Calculated properties

MoW3O12 (Pm, no. 6) (-0.8% biaxial strain in the (001) plane) was studied in SCAN0, where its calculated band-gap energy equals 3.70 eV.
HfCu3Se3S (R3m) was studied in DFT-HSE06, where its calculated band-gap energy equals 0.00 eV.
Pt3Cd2 (P-3m1, no. 164) was studied in DFT-PBEsol, where its calculated band-gap energy equals 0.00 eV.
LaC3O6H3 (R3m, no. 160) (on the lattice of LuC3O6H3) was studied in DFT-PBEsol, where its calculated band-gap energy equals 3.63 eV.
Within DFT-PBEsol, GaAl2N2P (P3m1) (-2.25% uniaxial strain along [11-20]) is found to have a calculated band-gap energy of 0.00 eV.
Within vdW-DF-cx, NaSe (C2/m, no. 12) is found to have a calculated band-gap energy of 0.60 eV.
SrSiN2 (I-42d, no. 122) was studied in revM06, where its calculated band-gap energy equals 6.34 eV. In the lab, SrSiN2 (P21/c) shows an optical gap of 4.2 eV (roughly, at an unstated temperature).
ZrTi3C2S2 (P3m1, no. 156) was studied in optB88-vdW, where its calculated band-gap energy equals 0.00 eV.
MnIrCoGe (F-43m, no. 216) (at 3 GPa) was studied in DFT-HSE06, where its calculated band-gap energy equals 0.00 eV.
Ti6PdCu (Pm-3, no. 200) was studied in DFT-PBEsol, where its calculated band-gap energy equals 0.00 eV.
Within SOGGA, Mo2Si3C5 (R3m, no. 160) (+2% biaxial strain in the (0001) plane) is found to have a calculated band-gap energy of 0.00 eV.
CaAuMnSi2 (I-4m2, no. 119) was studied in vdW-DF-cx, where its calculated band-gap energy equals 0.00 eV.
ScNi6P4 (P-6m2) was studied in DFT-PBEsol, where its calculated band-gap energy equals 0.00 eV.
Within rVV10, HfMo2O8 (P-3m1, no. 164) (-1.2% biaxial strain in the (0001) plane) is found to have a calculated band-gap energy of 3.23 eV.
Cd4S3Te (P3m1, no. 156) was studied in B3PW91, where its calculated band-gap energy equals 1.06 eV.
SnSi4 (R-3m, no. 166) was studied in PBE0, where its calculated band-gap energy equals 1.24 eV.